DFT results

Crystal	Symmetry	lab value	Functional	Remark	Result
cubic Al(100)/hexagonal MnAs(10$\bar{1}$0) stack	-	-	r²SCAN+rVV10	-	work of interfacial separation 1.40 J/m^2; minimum atom–atom distance between film and substrate 2.44 Å; work function difference (Al minus MnAs) -0.574 eV
cubic HoAuSn(110) grown on orthorhombic AlTaO$_{4}$(010)	-	-	r²SCAN+rVV10 with HSE06 band edges	4f levels left out	barrier height for holes going from HoAuSn to AlTaO$_{4}$ 4.33 eV; barrier height for electrons going from AlTaO$_{4}$ to HoAuSn -0.614 eV
cubic ZrO$_{2}$(110)/cubic BaO(100) stack	-	-	r²SCAN+rVV10	-	work of interfacial separation 1.23 J/m^2; minimum atom–atom distance between film and substrate 2.07 Å; interface dipole potential step ΔV 2.53 eV
Fd-3m ZnAl2S4(100) on C2/c BiVO4(010)	-	-	r²SCAN+rVV10 with HSE06 band edges	-	barrier height for holes going from ZnAl$_{2}$S$_{4}$ to BiVO$_{4}$ 1.46 eV; barrier height for electrons going from BiVO$_{4}$ to ZnAl$_{2}$S$_{4}$ 1.73 eV
tetragonal InGaAs$_{2}$(100) [zincblende (110)] grown on cubic ZrO$_{2}$(110)	-	-	r²SCAN+rVV10 with HSE06 band edges	-	barrier height for holes going from InGaAs$_{2}$ to ZrO$_{2}$ 2.71 eV; barrier height for electrons going from ZrO$_{2}$ to InGaAs$_{2}$ -1.72 eV
cubic MgS(100)/tetragonal CuInSe$_{2}$(103) stack	-	-	r²SCAN+rVV10	-	work of interfacial separation 0.357 J/m^2; minimum atom–atom distance between film and substrate 2.62 Å; interface dipole potential step ΔV -1.30 eV
Pnma Sb2Se3(100) on P4/nmm LaCuOSe(102)	-	-	r²SCAN+rVV10 with HSE06 band edges	-	barrier height for holes going from Sb$_{2}$Se$_{3}$ to LaCuOSe -0.821 eV; barrier height for electrons going from LaCuOSe to Sb$_{2}$Se$_{3}$ -2.10 eV
P-3m1 Mg3Nb6O11(0001) on Pn-3m Cu2O(111)	-	-	r²SCAN+rVV10	-	work of interfacial separation 1.64 J/m^2; minimum atom–atom distance between film and substrate 1.90 Å; interface dipole potential step ΔV -1.12 eV
titanium phosphide	P6$_{3}$/mmc, hexagonal	-	DFT-r2SCAN	-	net spin moment 0.00 μ_B/atom
orthorhombic BaTiO$_{3}$(100) grown on hexagonal MoS$_{2}$(0001)	-	-	r²SCAN+rVV10 with HSE06 band edges	-	barrier height for holes going from BaTiO$_{3}$ to MoS$_{2}$ -0.229 eV; barrier height for electrons going from MoS$_{2}$ to BaTiO$_{3}$ 1.84 eV
cubic Co$_{2}$FeAl(111)/hexagonal Lu(0001) stack	-	-	r²SCAN+rVV10	-	work of interfacial separation 4.26 J/m^2; minimum atom–atom distance between film and substrate 2.34 Å; work function difference (Co$_{2}$FeAl minus Lu) 0.498 eV
Pnnm NiSb2(010) on P-3m1 HfS2(0001)	-	-	r²SCAN+rVV10 with HSE06 band edges	this method failed a lab check: a barrier's change between two metals on one substrate	n-SBH 0.269 eV; p-SBH 1.58 eV
orthorhombic Sc$_{2}$Te$_{3}$(001)/trigonal SiO$_{2}$(01$\bar{1}$1) stack	-	-	r²SCAN+rVV10	-	minimum atom–atom distance between film and substrate 1.90 Å
cubic ZnS(100) grown on tetragonal Tb$_{2}$O$_{2}$Te(102), lattice match 2	-	-	r²SCAN+rVV10 with HSE06 band edges	4f levels left out	barrier height for holes going from ZnS to Tb$_{2}$O$_{2}$Te -1.30 eV; barrier height for electrons going from Tb$_{2}$O$_{2}$Te to ZnS 0.342 eV
tetragonal FePd(001)/cubic PtAl(110) stack	-	-	r²SCAN+rVV10	-	work of interfacial separation 3.95 J/m^2; minimum atom–atom distance between film and substrate 2.43 Å; work function difference (FePd minus PtAl) -0.367 eV
rock-salt ZrN	Fm-3m	bulk modulus = 248 GPa	DFT-PBEsol	-	bulk modulus B 270 GPa
zirconium in silver at 550 K	-	-	DFT-r2SCAN	-	grain boundary segregation free energy -0.153 eV; segregation energy at the most favourable site -0.243 eV; volume misfit of the solute atom 4.83 Å³
orthorhombic AlInN$_{2}$(100) [wurtzite (11-20)] grown on trigonal Pr$_{2}$O$_{2}$S(01$\bar{1}$1)	-	-	r²SCAN+rVV10 with HSE06 band edges	4f levels left out	barrier height for holes going from AlInN$_{2}$ to Pr$_{2}$O$_{2}$S 0.295 eV; barrier height for electrons going from Pr$_{2}$O$_{2}$S to AlInN$_{2}$ -1.07 eV
Li/SiGe(110) interface	-	-	r²SCAN with HSE06 band edges	this method failed a lab check: a barrier's change between two contacts on one III–V crystal; this method failed a lab check: a barrier's change between two nitrides or other such compounds on Si or Ge	n-SBH 0.419 eV; p-SBH 0.615 eV
lutetium nickel borocarbide	I4/mmm, tetragonal	-	DFT-r2SCAN	-	ρ 8.67 g/cm³; decomposition energy ΔE$_{d}$ (compound minus competing phases) -19 meV/atom; energy of cohesion 6.16 eV per atom; electronic density of states at the Fermi level N(E$_{F}$) 0.54 per eV per atom
hexagonal MgB$_{2}$(10$\bar{1}$1)/orthorhombic Zn$_{2}$SnO$_{4}$(100) [spinel (110)] stack	-	-	r²SCAN+rVV10	this method failed a lab check: work of separation	work of interfacial separation 2.80 J/m^2
C2/m SrBi2O4(100) on R-3c NdAlO3(10-14), fit 2	-	-	r²SCAN+rVV10 with HSE06 band edges	4f levels left out	barrier height for holes going from SrBi$_{2}$O$_{4}$ to NdAlO$_{3}$ 1.65 eV; barrier height for electrons going from NdAlO$_{3}$ to SrBi$_{2}$O$_{4}$ -0.491 eV
cubic Ag(111)/cubic BaF$_{2}$(111) stack	-	-	r²SCAN+rVV10	this method failed a lab check: work of separation	work of interfacial separation 0.425 J/m^2
Si$_{0.65625}$Ge$_{0.21875}$Sn$_{0.125}$/Ge heterojunction on a (001) Si$_{0.65625}$Ge$_{0.21875}$Sn$_{0.125}$ substrate	-	-	HSE06 + SOC	-	barrier height for holes going from Si$_{0.65625}$Ge$_{0.21875}$Sn$_{0.125}$ to Ge -0.374 eV; computed band gap E$_{g}$ of Si$_{0.65625}$Ge$_{0.21875}$Sn$_{0.125}$ 0.797 eV; computed band gap E$_{g}$ of Ge 0.710 eV
monoclinic Ca$_{3}$WO$_{6}$(001)/monoclinic AlNbO$_{4}$(001) stack	-	-	r²SCAN+rVV10	-	work of interfacial separation 1.33 J/m^2; minimum atom–atom distance between film and substrate 1.83 Å; interface dipole potential step ΔV -1.49 eV
cubic Na$_{2}$Te(111) grown on hexagonal BN(0001)	-	-	r²SCAN+rVV10 with HSE06 band edges	-	barrier height for holes going from Na$_{2}$Te to BN 2.62 eV; barrier height for electrons going from BN to Na$_{2}$Te -0.178 eV
Pt$_{2}$Ge/Ge(001) interface	-	-	r²SCAN with HSE06 band edges	this method failed a lab check: a barrier's change between two nitrides or other such compounds on Si or Ge	n-SBH 0.720 eV; p-SBH -0.0675 eV
Y$_{3}$Ge$_{5}$/Si(111) interface	-	-	r²SCAN with HSE06 band edges	-	n-SBH 0.162 eV; p-SBH 0.957 eV
Ti3Lu on amorphous ZrO2	-	-	r²SCAN with HSE06 band edges	a learned potential made the glass; doubtful	p-SBH 4.30 eV
P-62m TaN(10-11) on Im-3m W(110)	-	-	r²SCAN+rVV10	-	work of interfacial separation 4.21 J/m^2; minimum atom–atom distance between film and substrate 1.95 Å; work function difference (TaN minus W) -0.927 eV
orthorhombic PdGe(011)/rhombohedral Y$_{2}$C(10$\bar{1}$4) stack, lattice match 2	-	-	r²SCAN+rVV10	-	work of interfacial separation 2.24 J/m^2; minimum atom–atom distance between film and substrate 1.98 Å; work function difference (PdGe minus Y$_{2}$C) 1.76 eV
In$_{x}$Ga$_{1-x}$As (x = 0.875)/In$_{0.8125}$Al$_{0.1875}$As$_{0.875}$Sb$_{0.125}$ heterojunction on a (001) In$_{0.875}$Al$_{0.125}$As substrate	-	-	HSE06 + SOC	-	barrier height for electrons going from In$_{0.875}$Ga$_{0.125}$As to In$_{0.8125}$Al$_{0.1875}$As$_{0.875}$Sb$_{0.125}$ 0.233 eV; barrier height for holes going from In$_{0.875}$Ga$_{0.125}$As to In$_{0.8125}$Al$_{0.1875}$As$_{0.875}$Sb$_{0.125}$ -0.0531 eV; computed band gap E$_{g}$ of In$_{0.875}$Ga$_{0.125}$As 0.338 eV; computed band gap E$_{g}$ of In$_{0.8125}$Al$_{0.1875}$As$_{0.875}$Sb$_{0.125}$ 0.518 eV